First-principles data

We ran DFT-HSE06 on Cl1 Cs2 Li1 O1 (space group P4/mmm) and found that its computed band-gap energy is 3.23 eV.

We ran DFT-HSE06 on Cr1 F6 Zn1 (space group R-3) and found that its computed band-gap energy is 3.16 eV.

We ran DFT-PBEsol on Ca2Co2AgAuGe4 (space group C222) (remark: not the ground state) and found that its computed band-gap energy is 0.00 eV.

We ran HISS+SOC on Hf1 Ir2 Sc1 (space group I4/mmm) and found that its computed band-gap energy is 0.00 eV.

When Al4 In1 P5 (space group R3m) is calculated with DFT-r2SCAN, the computed band-gap energy is 1.43 eV.

When Ca5 O6 Sr1 (space group C2/m) is calculated with DFT (LDA), the computed band-gap energy is 3.37 eV.

When Au1 Li1 O2 Te2 Y2 (space group P-4m2) (+2.4% axial strain along [100] at fixed cross-section) is calculated with HISS, the computed band-gap energy is 1.63 eV.

When Rh1 Zr2 (space group I4/mcm) is calculated with HISS, the computed band-gap energy is 0.00 eV. When Rh1 Zr2 (I4/mcm) is measured, the band gap is 0 eV (a metal, no gap).

When FeGa2Al6 (space group P-62m) is calculated with DFT-PBEsol, the computed band-gap energy is 0.00 eV.

When Ca6 Ge1 O2 Si1 (space group Imm2) (at p = 2 GPa) is calculated with DFT-HSE06, the computed band-gap energy is 0.54 eV. In experiments on Ca6 Ge1 O2 Si1 (alloy, Pnma) at ambient pressure, the band gap is 0.84 eV (diffuse reflectance).

We ran TM on In2 Rh3 Ti1 (space group P4/mmm) and found that its computed band-gap energy is 0.00 eV.

When Cs2LiTlCl6 (space group Fm-3m) (+0.5% biaxial strain in the (001) plane) is calculated with DFT (LDA), the computed band-gap energy is 1.44 eV.

When B1 C1 Na1 (space group P63/mmc) (biaxially strained by +3% in the (0001) plane, cell otherwise fixed) is calculated with r²SCANh, the computed band-gap energy is 2.02 eV.

We ran DD-PBE0 on Ca1 Cl1 S1 Tl1 (space group R3m) and found that its computed band-gap energy is 3.81 eV.

When Au4 Br1 I3 S4 (space group P1) is calculated with optB88-vdW, the computed band-gap energy is 0.26 eV.

When B2 O6 Sr1 Tl1 (space group R-3) is calculated with DFT-PBEsol, the computed band-gap energy is 0.00 eV.

We ran DFT (LDA) on Co4 Fe3 Ge2 (space group P-3m1) and found that its computed band-gap energy is 0.00 eV.

We ran DFT-r2SCAN on Nb2 Ta1 V2 (space group Cm) and found that its computed band-gap energy is 0.00 eV.

We ran DFT-PBEsol on Ba1 Ga2 Pd2 Sc1 (space group P-3m1) and found that its computed band-gap energy is 0.00 eV.

We ran WC on H1 O2 Pb1 V1 (space group P4/mmm) (constrained to the BaVO2H lattice) and found that its computed band-gap energy is 0.00 eV.

When Br6 Pb1 Rb1 Tl1 (space group P312) ((11-20) plane strained biaxially by +1.5%) is calculated with evGW0@r²SCAN, the computed band-gap energy is 3.65 eV.

We ran evGW0@r²SCAN on Ga1 I1 O6 Pb1 (space group P312) ((0001) plane strained biaxially by +0.5%) and found that its computed band-gap energy is 4.26 eV.

We ran DFT (LDA) on Au2 Ca1 Mg2 (space group I4/mmm) and found that its computed band-gap energy is 0.00 eV.

We ran vdW-DF-C09 on Al3 Ru2 (space group I4/mmm) (+1.12% [100]/[001] shear strain) and found that its computed band-gap energy is 0.00 eV.

When Ag1 Mg1 Na1 S4 Sn1 (space group I-4) is calculated with DFT-r2SCAN, the computed band-gap energy is 1.87 eV.

When Ca2N2Cl (space group C2/c) is calculated with DFT-HSE06 (remark: doubtful: a missing or small moment may come from starting with too little spin, or none), the computed band-gap energy is 0.00 eV.

We ran GLLB-SC on O7 Sr2 Ta2 (space group Cmcm) and found that its computed band-gap energy is 5.21 eV. Measurements on it find a band gap of 4.6 eV (powder).

We ran DFT-HSE06 on Pb3 S2 Se4 Sn3 (space group C2) and found that its computed band-gap energy is 0.32 eV.

When beta-Bi2Ti4O11 (+0.5% axial strain in the [010] direction) is calculated with DFT-HSE06, the computed band-gap energy is 3.56 eV. Measurements on unstrained Bi2Ti4O11 (monoclinic, C2/c) find an optical gap of 3.24 eV (powder, UV-Vis diffuse reflectance).

We ran DFT-HSE06 on B1 Ga3 Sb4 (space group P-4m2) and found that its computed band-gap energy is 0.45 eV.

When As2 Ba1 O11 Sb2 (space group R-3m) is calculated with DFT (LDA), the computed band-gap energy is 1.05 eV.

We ran DFT-PBEsol on L12 Pt3In (space group Pm-3m) (+0.75% uniaxial strain along [111]) and found that its computed band-gap energy is 0.00 eV. As measured, unstrained Pt3In (Cu3Au type, Pm-3m) has a band gap of 0 eV (a metal, no gap).